According to LDA, BeCaGe (#129) (compare: mixture) has a volume in LDA of 17.42 Å³ per atom and a formation energy in LDA of -0.462 eV per atom.
According to LDA, C3Co2N6 (#167) (compare: elements) has a volume in LDA of 9.14 Å³ per atom and a formation energy in LDA of 0.018 eV per atom.
When Al2CuMg (Cmcm) is measured, the volume is 16.55 Å³/atom (diffraction) and the formation enthalpy is -63.3 kJ/mol. At the LDA level, S-phase Al2CuMg (compare: elements) shows a volume in LDA of 15.66 Å³ per atom and a formation energy in LDA of -0.202 eV per atom.
Experiment gives In2LiRu (Fm-3m) a volume of 16.69 Å³/atom (diffraction). At the LDA level, In2LiRu (#225) (compare: mixture) shows a volume in LDA of 16.06 Å³ per atom and a formation energy in LDA of -0.198 eV per atom.
When LaB3O6 (C2/c) is measured, the volume is 10.60 Å³/atom (diffraction). At the LDA level, LaB3O6 (lanthanum metaborate) (#15) (compare: structure) shows a volume in LDA of 10.10 Å³ per atom and a formation energy in LDA of -3.084 eV per atom.
At the LDA level, BiPd2Y (#225) (compare: mixture) shows a volume in LDA of 19.36 Å³ per atom and a formation energy in LDA of -0.767 eV per atom.
At the LDA level, Li2NiF4 (dilithium nickel tetrafluoride) (#139) (compare: mixture) shows a volume in LDA of 8.97 Å³ per atom, a formation energy in LDA of -2.540 eV per atom and a largest moment on an atom in LDA of 1.43 μB.
According to LDA, B6RhRu3 (#187) (compare: mixture) has a volume in LDA of 9.12 Å³ per atom and a formation energy in LDA of -0.320 eV per atom.
At the LDA level, Li2PbSn2 (#65) (compare: mixture) shows a volume in LDA of 21.33 Å³ per atom and a formation energy in LDA of -0.267 eV per atom.
At the LDA level, AuBa2Li6 (#99) (compare: mixture) shows a volume in LDA of 25.70 Å³ per atom and a formation energy in LDA of -0.140 eV per atom.
At the LDA level, InSc2Zr (#123) (compare: mixture) shows a volume in LDA of 20.89 Å³ per atom, a formation energy in LDA of -0.324 eV per atom and a largest moment on an atom in LDA of 0.00 μB.
At the LDA level, B2C2Ti3 (#166) (compare: mixture) shows a volume in LDA of 9.05 Å³ per atom and a formation energy in LDA of -1.020 eV per atom.